Calculations on calcite-type InBO3 with r2SCAN meta-GGA yield an atomic volume of 10.5 Å3/atom. In the lab, it shows a volume of 10.36 Å³/atom (296 K, diffraction).

Calculations on ScAsSe3 [No. 62] with r2SCAN+rVV10 yield a ΔEf of -1.03 eV per atom.

Calculations on Cs2NiGaO4 [I-4] with r2SCAN+U yield an atomic volume of 17.7 Å3/atom.

With r2SCAN meta-GGA, we obtain for Li4RhAu6Si6 [Im-3m] a magnetic moment per atom of 0.00 μ_B/atom.

Calculations on InAlSb2 [No. 122] with r2SCAN+rVV10 yield an atomic volume of 31.7 Å3/atom.

With HSE06 hybrid DFT, we obtain for KOH [No. 36] a theoretical band gap of 5.74 eV.

With HSE06 hybrid DFT, we obtain for GdTiNbO6 [No. 33] a theoretical band gap of 4.67 eV.

Calculations on CdZnSb2 [No. 29] (temperature: 600, bands: hse06, carriers: electrons, doping: 19) with AMSET without the carriers' screening of phonons (r2SCAN's bands fitted to HSE06's, with spin-orbit coupling) yield an electron POP scattering rate at 600 K (undoped crystal) of 27.4 per ps and a S (AMSET, ne = 10¹⁹ cm⁻³, T = 600 K) of -323 uV/K.

Calculations on LaMoO3 [Pnma] (gap: HSE06, wavelength: 589, thickness: 500) with r2SCAN+U with independent particles and HSE06's gap yield a polarization anisotropy of the absorption onset of 0.10 eV, an α(589 nm) of 0.00 per μm, a theoretical maximum solar cell efficiency for a film 500 nm thick of 4.0 %, an independent-particle electronic dielectric constant of 5.41 and an Abbe value of 13.0.

Calculations on LiDy6VO12 [Cm] with r2SCAN meta-GGA yield a ΔEf of -3.53 eV per atom.

With Boltzmann equation in r2SCAN, we obtain for LaScP2O2N4 [No. 15] (temperature: 300) a r²SCAN-calculated mean κph at 300 K of 9.3 W/m·K, a smallest eigenvalue of the κL tensor at 300 K (r2SCAN-BTE) of 5.85 W/m·K, a ratio of maximum to minimum directional lattice thermal conductivity at 300 K from the Boltzmann transport equation with the r2SCAN functional of 2.14, a mean relative spectral width of the phonon modes at 300 K from Boltzmann transport theory at the r²SCAN level of 1.07 % and an off-diagonal fraction κOD/κL at 300 K (BTE, r2SCAN) of 3.92 %.

Calculations on Tl2Ni2O7 [No. 227] (temperature: 900, bands: hse06, carriers: electrons, doping: 19) with strained cells' stresses (r2SCAN+U) yield a longitudinal modulus used as AMSET input of 338 GPa.

Calculations on Cu4Au7Ge [P4/mmm] with r2SCAN meta-GGA yield a density of 15.29 g/cm³, an energy relative to the most stable decomposition products of 52 meV per atom, a cohesive energy of the solid of 3.61 eV per atom and a total DOS at the Fermi energy of 0.29 per eV per atom.

With r2SCAN meta-GGA, we obtain for Mn3Ni5 [No. 65] a ΔEf of -0.22 eV per atom.

With r2SCAN+rVV10, we obtain for CsPaI6 [No. 166] a minimum optical vibrational frequency of -19 cm⁻¹ and a highest zone-centre vibrational frequency including the LO shift of 185 cm⁻¹.

With r2SCANh, we obtain for PrFeO4 [No. 14] an atomic volume of 11.6 Å3/atom.

With r2SCAN+rVV10, we obtain for the (010) surface of Na3AgTe2 [Ibam] a surface energy γ of 0.41 J m-2.

With r2SCAN meta-GGA, we obtain for the (120) surface of MnCo3 [Cmmm] an electron work function of 4.61 eV.

Calculations on Sc3Se2S2 [C2/m] with r2SCAN+rVV10 yield a density of 3.95 g/cm³, an energy relative to the most stable decomposition products of 16 meV per atom, a cohesive energy of the solid of 5.54 eV per atom and a total DOS at the Fermi energy of 0.34 per eV per atom.

Calculations on PtZrO4 [No. 65] with r2SCAN meta-GGA yield an atomic volume of 11.9 Å3/atom.

With r2SCAN meta-GGA, we obtain for the (112) surface of Tl3BiF6 [P21/c] a surface energy γ of 0.11 J m-2.

With HSE06 with spin-orbit coupling, we obtain for PbGeTe2 [No. 6] a HSE06 single-axis weight of the spin polarisation at the bottom of the conduction band of 99 %, a CB-edge spin splitting Δc from HSE06 of 254 meV, a HSE06+SOC band gap of 0.13 eV, a valence-band-edge spin splitting calculated with HSE06 of 163 meV, a linear spin-splitting coefficient at the conduction band minimum (HSE06) of 3.72 eV Å and an overall uniaxial spin fraction at the conduction band minimum in HSE06 of 71 %.

With r2SCAN meta-GGA, we obtain for Nb2ON2F [No. 65] (anion: N) a reaction energy for hydrolysis to NH3 of -1.30 eV per H₂O.

With AMSET without the carriers' screening of phonons (r2SCAN's bands fitted to HSE06's, with spin-orbit coupling), we obtain for cubic Sc2O3 (temperature: 900, bands: hse06, carriers: electrons, doping: 19) a S (AMSET, ne = 10¹⁹ cm⁻³, T = 900 K) of -421 uV/K, a peak n-type thermoelectric power factor S²σ at 900 K from AMSET of 4.2 μW/(cm K²), an AMSET power factor at 900 K and optimal electron doping along the most favourable axis of 4.2 μW/(cm K²), a ratio of the maximum n-type power factor along the best axis to the worst-axis power factor at the same carrier concentration (AMSET, 900 K) of 1.0 and a peak n-type ZT at 900 K with an assumed lattice thermal conductivity of 0.31.